Calculated properties

formula & space group & system & functional & mean atomic volume [A^3/atom] & observed \\
\hline
Sb2SSeTe & P2_1/m, no. 11 & - & MACE-MPA-0+D3(BJ) (machine-learned potential) & 27.7 & - \\
ScLiSSe & R3m & - & LDA & 20.0 & - \\
CN & Pnnm & - & GGA-PBEsol & 6.1 & - \\
AlBN2 & Pm, no. 6 & under biaxial strain of +0.75% in the (100) plane & rev-vdW-DF2 & 9.7 & - \\
AlAuZr & F-43m, no. 216 & under biaxial strain of -1% in the (001) plane & PET-OMat-S (machine-learned potential) & 20.9 & - \\
stannite SnHgCu2S4 & - & ε_[110] = -1%, uniaxial & GGA-PBEsol & 20.8 & - \\
Pb2ZnMgAs4 & I-4, no. 82 & ε_[100] = -1.2%, uniaxial & GGA-PBEsol & 27.5 & - \\
Ta3HfCN3 & Pm-3m, no. 221 & - & r2SCAN-L & 11.0 & - \\
MoW2Al3 & P2/m, no. 10 & - & EAM (force field) & 17.0 & - \\
ZnO & - & under biaxial strain of -2.4% in the (10-10) plane & r²SCAN & 11.6 & unstrained ZnO (P63mc): volume 11.90 Å³/atom (298 K, diffraction) \\
Sc2PdZn & Immm & - & r²SCAN & 18.2 & - \\
WHf2Se4Te2 & P3m1, no. 156 & - & rVV10 & 25.9 & - \\